Simulation summary

With r2SCAN+U, we obtain for β′-molybdenum trioxide a mean atomic volume of 13.4 Å³ per atom. Experimentally, MoO3 (P21/c) has a volume of 13.18 Å³/atom (diffraction).